Task: estimate the GW (G0W0 from HSE06) result for monoclinic Y(NO3)3 (yttrium trinitrate) (P2_1/c, #14).
Answer: calculated band gap 7.90 eV

Task: estimate the r2SCAN+rVV10 result for tetragonal SnPtSi (P4/nmm, #129).
Answer: volume 19.1 Å³ per atom

Q: What does r2SCAN+U give for Sr3Fe2O5 (Immm)?
A: The calculated least direct gap is 1.81 eV.

Q: What does r²SCAN give for cubic Au4LaBa3 (Im-3m, #229)?
A: The density is 9.26 g/cm³, the energy above competing phases is 72 meV/atom, the cohesive energy is 3.70 eV/atom and the states at Fermi level is 0.84 per eV per atom.

Q: What does r2SCAN+rVV10 give for the (130) surface of Ho4AlS2 (Cmcm)?
A: The surface energy is 1.11 J/m².

Q: What does diffusion Monte Carlo on cohesion (with LDA's fixed nodes) give for trigonal K2S2O6 (potassium dithionate) (P321, #150)?
A: The cohesive energy by diffusion Monte Carlo is 4.15 eV per atom.

Task: estimate the r²SCAN result for the (10-13) surface of GdZnGe (P63/mmc).
Answer: surface energy 1.30 J/m²

Task: estimate the the RPA on formation and cohesion (on r2SCAN's orbitals) result for cubic Nb4Ba3O12 (Im-3m, #229).
Answer: cohesive energy by the RPA 6.33 eV per atom and formation energy by the RPA -3.03 eV per atom

Q: What does r²SCAN give for Al2GeS (I-42d)?
A: The calculated band gap is 1.49 eV.

Task: estimate the r²SCAN result for a (10-10)-oriented surface of hexagonal Al3Zr5N (P6_3/mcm, #193).
Answer: work function 4.54 eV

Q: What does r2SCAN+rVV10 give for rhombohedral AlCdSbS (R3m, #160)?
A: The density is 4.51 g/cm³, the energy above competing phases is 36 meV/atom and the cohesive energy is 3.29 eV/atom.

Task: estimate the r2SCAN+rVV10 result for monoclinic CdCu2GeSe3S (Cm, #8).
Answer: formation energy -0.43 eV per atom

Q: What does derived from r2SCAN and from the RPA on formation and cohesion (on r2SCAN's orbitals) give for SrHfO3 (Pnma)?
A: The excess of the RPA's formation energy over the functional's is -0.008 eV per atom.

Task: estimate the the RPA on formation and cohesion (on r2SCAN's orbitals) result for BaCa2P2 (P-3m1).
Answer: formation energy by the RPA -1.30 eV per atom and cohesive energy by the RPA 3.62 eV per atom

Task: estimate the HSE result for triclinic WYSrBaO6 (P-1, #2).
Answer: calculated least direct gap 0.94 eV

Q: What does PBEsol+DMFT at 600 K give for CaFeO3 (Pnma) (double counting: following, bands: pbesol, kelvin: 600)?
A: The magnetic ions' share of the states at the poorer edge of the gap by DMFT, taken as 0 if there is no gap or a wide band sets it is 0.00 %.

Task: estimate the r²SCAN result for orthorhombic MnAg2SiSe4 (Pmn2_1, #31).
Answer: shear modulus 14 GPa and Young's modulus 38 GPa

Q: What does r²SCAN give for hexagonal Ir3Y5 (P6_3/mcm, #193)?
A: The volume is 23.4 Å³ per atom.

Q: What does r²SCAN give for monoclinic RhLaGe (P2_1/c, #14)?
A: The bulk modulus is 80 GPa.

Q: What does r²SCAN give for the (113) surface of MnFeB2 (Amm2)?
A: The surface energy is 2.73 J/m².

Q: What does r2SCANh give for TlCu2TaS4 (Ama2)?
A: The formation energy is -0.80 eV per atom.

Experiment gives Co2Sc3Ge3 (Cmcm) a volume of 16.76 Å³/atom (diffraction).
Task: estimate the r²SCAN result for orthorhombic Co2Sc3Ge3 (Cmcm, #63).
Answer: volume 16.5 Å³ per atom

Q: What does r2SCAN+rVV10 give for MgAl2S4 (R-3m)?
A: The bulk modulus is 43 GPa.

Q: What does r²SCAN give for Hf6FeGa2 (P-62m)?
A: The volume is 19.2 Å³ per atom.

Q: What does r²SCAN give for orthorhombic PtY2La (Pnma, #62) (spin-paired calculation)?
A: The bulk modulus is 50 GPa.

Q: What does r²SCAN give for orthorhombic N2H6AsF5 (Pnn2, #34)?
A: The formation energy is -1.27 eV per atom.

As measured, Ti3O5 (C2/m) has a formation enthalpy of -2459 kJ/mol (298 K, Kubaschewski thermochemical tables).
Task: estimate the r2SCAN+U result for Ti3O5 (C2/m).
Answer: formation energy -3.19 eV per atom

Task: estimate the r2SCAN+rVV10 result for tetragonal Ga2Co (I4/mcm, #140) (remark: the magnetic order is undecided).
Answer: largest atomic moment 1.24 μB, magnetisation 0.30 T, size of the spin polarisation at Fermi level 1 % and lead of parallel spins over the best other order 5 meV per magnetic atom

Q: What does PBEsol+DMFT at 600 K with a fixed double counting, paramagnetic give for hexagonal FeScGe (P-62m, #189)?
A: The paramagnet's gap by DMFT is 0.0 eV, the mass enhancement by DMFT is 2.62, the electronic heat capacity coefficient γ by DMFT, per formula unit is 32.3 mJ/(mol K²), the largest instantaneous local moment along one axis by DMFT is 2.17 μB and the lasting local moment by DMFT is 1.41 μB.

Q: What does r²SCAN give for hexagonal Al2MnSi (P6_3/mmc, #194)?
A: The volume is 13.7 Å³ per atom.

Task: estimate the diffusion Monte Carlo on cohesion (with LDA's fixed nodes) result for AlTeI (Pnnm).
Answer: cohesive energy by diffusion Monte Carlo 3.14 eV per atom

Q: What does r2SCAN+rVV10 give for rhombohedral Sr4N2IBr (R-3m, #166)?
A: The calculated band gap is 2.20 eV.